Simulation summary

With rev-vdW-DF2, we obtain for GeBi$_{3}$SbSe$_{7}$ (space group P3m1, #156) a cell volume per atom of 27.5 Å^3/atom.
Calculations on cubic strontium titanium trioxide (2 GPa) with rigid-ion Morse (force field) yield a cell volume per atom of 11.9 Å^3/atom. Experiment gives SrTiO3 (Pm-3m) at ambient pressure a volume of 11.91 Å³/atom (diffraction).
With PBE, we obtain for yttrium monoaluminate (YAlO$_{3}$) (space group R-3c, #167) (ε$_{biax}$ = +1.5% in the (0001) plane) a cell volume per atom of 10.6 Å^3/atom. When unstrained YAlO3 (P63/mmc) is measured, the volume is 12.34 Å³/atom (diffraction).
Calculations on NiRu$_{2}$ (space group P4/nmm, #129) (ε$_{biax}$ = -1% in the (100) plane) with r2SCAN yield a cell volume per atom of 12.5 Å^3/atom.
Calculations on SiGe$_{5}$P$_{8}$ (space group Pm, #6) with LDA yield a cell volume per atom of 22.0 Å^3/atom.
Calculations on GaSc$_{6}$N$_{7}$ (space group Immm, #71) (ε$_{biax}$ = -1% in the (001) plane) with PBEsol yield a cell volume per atom of 10.8 Å^3/atom.
Calculations on SnCo$_{2}$V (space group Fm-3m, #225) with PBE yield a cell volume per atom of 13.6 Å^3/atom. Measurements on it find a volume of 13.37 Å³/atom (diffraction).
Calculations on Ni$_{9}$Fe$_{2}$Mn (space group P4/mmm, #123) with MACE-MPA-0 (machine-learned potential) yield a cell volume per atom of 11.3 Å^3/atom.
Calculations on GeSb2Se4 (space group R-3m) with rVV10 yield a cell volume per atom of 26.0 Å^3/atom.
With PET-OMAD-S (machine-learned potential), we obtain for PbCuZr (space group P6$_{3}$/mmc, #194) (ε$_{biax}$ = +2.4% in the (0001) plane) a cell volume per atom of 19.4 Å^3/atom.
Calculations on In$_{2}$NAs (space group R3m, #160) (ε$_{biax}$ = +1.6% in the (0001) plane) with PBE yield a cell volume per atom of 22.7 Å^3/atom.
With vdW-DF-cx, we obtain for NbZr$_{2}$N$_{3}$ (space group Immm, #71) a cell volume per atom of 11.5 Å^3/atom.
With LDA, we obtain for zinc monoxide (ZnO) (space group P4$_{2}$/mnm, #136) a cell volume per atom of 12.0 Å^3/atom. Experiment gives ZnO (P63mc) a volume of 11.90 Å³/atom (293 K, diffraction).
Calculations on InBNP (space group R3m) with PBEsol yield a cell volume per atom of 13.7 Å^3/atom.
With AM05, we obtain for In5GaAs6 (space group Cm) (+3.6% biaxial strain in the (001) plane) a cell volume per atom of 29.2 Å^3/atom.
Calculations on Zn$_{3}$Ni$_{10}$Si$_{3}$ (space group Amm2, #38) (ε$_{biax}$ = -0.75% in the (010) plane) with MACE-MPA-0 (machine-learned potential) yield a cell volume per atom of 11.3 Å^3/atom.
Calculations on PbBaZr2O6 (space group P4/mmm) (-1% uniaxial strain along [100]) with r2SCAN yield a cell volume per atom of 14.6 Å^3/atom.
With PBEsol, we obtain for cobalt(II) aluminate (CoAl$_{2}$O$_{4}$) (space group Fd-3m, #227) (remark: not the ground state) a cell volume per atom of 9.4 Å^3/atom.
Calculations on Ga$_{4}$PBi$_{2}$Sb (space group I-42m, #121) with PET-OMAD-S (machine-learned potential) yield a cell volume per atom of 27.5 Å^3/atom.
Calculations on wurtzite indium monoarsenide with GFN1-xTB (tight binding) yield a cell volume per atom of 28.1 Å^3/atom. Experimentally, InAs (F-43m) has a volume of 27.79 Å³/atom (diffraction).
With PBEsol, we obtain for TaAlPb$_{2}$O$_{6}$ (space group P4/mmm, #123) a cell volume per atom of 12.2 Å^3/atom.
Calculations on VTiGe$_{4}$ (space group F222, #22) with r2SCAN yield a cell volume per atom of 15.1 Å^3/atom.
With GFN1-xTB (tight binding), we obtain for rock salt carborundum (space group Fm-3m, #225) a cell volume per atom of 9.2 Å^3/atom. When SiC (51-layer polytype, R3m) is measured, the volume is 10.34 Å³/atom (diffraction).
Calculations on YP$_{2}$ (space group P6/mmm, #191) with PET-MAD-S 1.6 (machine-learned potential) yield a cell volume per atom of 18.6 Å^3/atom.
With PBE, we obtain for Ti$_{2}$YbLaO$_{6}$ (space group P4/mmm, #123) a cell volume per atom of 11.9 Å^3/atom.
With r2SCAN, we obtain for SnSi11 (space group P3m1) a cell volume per atom of 21.2 Å^3/atom.
Calculations on MgHg2ZnO4 (space group Pmmm) (at 16 GPa) with r2SCAN yield a cell volume per atom of 11.5 Å^3/atom.
Calculations on marcasite-type FeP2 (space group Pnnm) with PBEsol yield a cell volume per atom of 12.3 Å^3/atom.
Calculations on Ni$_{2}$HfSb (space group P6$_{3}$/mmc, #194) (ε$_{biax}$ = -1.5% in the (11-20) plane) with PBE yield a cell volume per atom of 15.7 Å^3/atom.
Calculations on TiMoN2 (space group R-3m) with PET-OMAD-S (machine-learned potential) yield a cell volume per atom of 9.6 Å^3/atom.
With PBEsol, we obtain for In2ScGaO6 (space group P-6m2) a cell volume per atom of 12.1 Å^3/atom.
Calculations on CSi$_{3}$ (space group P3m1, #156) (uniaxial strain ∥ [0001]: +1%) with PBE yield a cell volume per atom of 14.9 Å^3/atom.